Computed values

crystal	space group	case	experiment	functional	remark	result
ZnO (zinc(II) oxide)	I4/m	-	ZnO (P63mc): volume 11.90 Å³/atom (298 K, diffraction)	optB88-vdW	-	volume 14 Å³ per atom
Ba2CuZnGe2	P-6m2	-	-	DFT (PBEsol)	-	volume 26 Å³ per atom
PbS₂ (lead disulfide)	Pnnm	-	-	SCAN	-	volume 28 Å³ per atom
W₄NbMo₃	Cm	-	-	DFT (PBEsol)	-	volume 16 Å³ per atom
MoRuIrO₆	P3m1	(0001) in-plane biaxial strain of -1%	-	HSE06 hybrid DFT	-	density of states within about 0.2 eV of the Fermi level 0.158 states/eV per atom; spin polarisation near the Fermi level 17.25 %; largest spin moment on one atom 1.394 μB; energy relative to the unstrained cell 3.716 meV/atom; mean in-plane stress, positive in tension -6.396 GPa
SnS₂ (tin(IV) sulfide)	R-3m	(0001) in-plane biaxial strain of -0.8%	unstrained SnS2 (2H, P-3m1): band gap 2.2 eV (indirect)	HSE06+D3(BJ)	-	calculated band gap 2.3 eV
Lu2Zr2O7	Fd-3m	on the lattice of La2Zr2O7	-	HSE06 hybrid DFT	-	calculated smallest direct gap 4.269 eV
HfTaGaC	P-3m1	-	-	HSE06 hybrid DFT	-	density of states within about 0.2 eV of the Fermi level 0.237 states/eV per atom; shear modulus (Hill average) 125.2 GPa; Young's modulus (Hill average) 304.4 GPa; elastic constant C11 346.5 GPa; elastic constant C12 89.17 GPa; elastic constant C13 108.1 GPa
TiNb₄	Fmmm	-	-	SOGGA	-	density of states within about 0.4 eV of the Fermi level 1.433 states/eV per atom
chalcopyrite CuGaSe2	I-42d	-	band gap 1.67 eV (chalcopyrite)	r2SCAN meta-GGA	-	calculated smallest direct gap 0.560 eV
Ni3Sn-type lanthanum trialuminide	P6₃/mmc	-	-	DFT-LDA	doubtful	density of states within about 0.2 eV of the Fermi level 0.298 states/eV per atom
MgGe₂S₂Se	I4/mmm	-	-	DFT (PBEsol)	-	lowest optical phonon at the zone centre (negative if imaginary) -89.14 cm⁻¹; onset of strong absorption (10 per μm) 0.931 eV; reflectance at 589 nm 53.58 %; refractive index at 589 nm 4.859; extinction coefficient at 589 nm 2.746; refractive index at 193 nm 1.474
Ge₇C	Amm2	(001) in-plane biaxial strain of -1.6%	-	DFT-LDA	-	density of states within about 0.2 eV of the Fermi level 0.085 states/eV per atom; energy relative to the unstrained cell 4.918 meV/atom; mean in-plane stress, positive in tension -2.644 GPa
VRhZn	P4/nmm	-1% biaxial strain in the (001) plane	-	r2SCAN meta-GGA	-	lowest optical phonon at the zone centre (negative if imaginary) 99.64 cm⁻¹
HfZrC2	P4/mmm	-	-	r²SCAN+rVV10	-	density of states within about 0.4 eV of the Fermi level 0.128 states/eV per atom
wurtzite boron nitride	-	ε_[11-20] = -2.4%, uniaxial	-	r2SCAN meta-GGA	-	mean transverse strain 0.220 %